Computed values

Task: estimate the revPBE+D3 result for SnMgSrSe4 in Fdd2.
Answer: lattice constant a 21.475 Å, lattice constant b 21.669 Å and lattice constant c 13.324 Å
Measurements on it find a = 21.76, b = 21.858, c = 13.406 Å (293 K, diffraction, on the paper's own axes).

Task: estimate the DD-r²SCANH with spin-orbit coupling result for V2Ba2Te2O11 in P2_1/m (at the r2SCAN geometry).
Answer: theoretical band gap 5.7 eV

Q: What does B3LYP give for Ru4CeP12 in Im-3?
A: The theoretical least direct gap is 0.64 eV.
When it is measured, the band gap is 0.09 eV (filled skutterudite, resistivity).

Q: What does revTPSS give for spinel Cr2CdO4 (remark: in its own antiferromagnetic order)?
A: The net magnetic moment is 0.0 μB/atom.

Q: What does revPBE+D3 give for antifluorite Mg2Ge in Fm-3m (remark: of the electrons alone, at long wavelengths)?
A: The refractive index is 3.88 and the birefringence is 0.000.
Experimentally, Mg2Ge (Fm-3m) has a refractive index of 3.9 (at 550 nm, approximate value).

Task: estimate the r2SCAN meta-GGA result for Na2B8O13 in P21/c.
Answer: cohesive energy 6.42 eV per atom

Task: estimate the r2SCAN meta-GGA result for β-Ga2Se3 in Cc.
Answer: theoretical least direct gap 1.59 eV
When it is measured, the band gap is 1.98 eV (β, 300 K, electrical).

Task: estimate the PBE+D3 result for half-Heusler NiYSb.
Answer: lattice constant a 6.283 Å
Experimentally, NiYSb (F-43m) has a = 6.312 Å (diffraction).

Task: estimate the HSE06 hybrid DFT result for cotunnite (PbCl2) in Pnma (on the r2SCAN+rVV10 structure).
Answer: theoretical least direct gap 4.97 eV
Measurements on PbCl2 (Pnma) find a band gap of 4.86 eV (orthorhombic, 5 K, from n=1 and n=2 excitons, assumed hydrogenic, exciton series).

Task: estimate the vdW-DF-cx result for β-FeSi2.
Answer: net magnetic moment 0.0 μB/atom

Q: What does PBE0 give for Rh2S3 in Pbcn?
A: The theoretical band gap is 1.8 eV.
In the lab, it shows a band gap of 0.8 eV (orthorhombic, thermal gap).

Q: What does r²SCAN+D4 give for Sc5Si3 in P6_3/mcm?
A: The lattice constant a is 7.867 Å and the lattice constant c is 5.808 Å.
As measured, Sc5Si3 (P63/mcm) has a = 7.861, c = 5.812 Å (Mn5Si3 type).